Computed values

Task: estimate the HSEsol result for vacancy-ordered double perovskite Rb₂SnCl₆.
Answer: calculated energy band gap 3.75 eV
Experimentally, it has an optical gap of 4.42 eV (powder, diffuse reflectance).

Q: What does revPBE give for Fe₂Co₃PtNi₂ in No. 160?
A: The total magnetic moment per atom is 1.53 μ_B/atom.

Q: What does r²SCAN+SOC give for Zn on the Au site (Zn_Au) (site 2 of 3) in Au₅CuSn₆ in No. 164 (6.67% Zn doping)?
A: The electronic DOS in a window of about ±0.4 eV centered on the Fermi energy is 0.322 states/eV per atom.

Q: What does PBEsol give for the (001) Si surface in No. 12 (11.1 Å film with H-terminated surfaces)?
A: The valence band maximum below the vacuum level is 4.86 eV.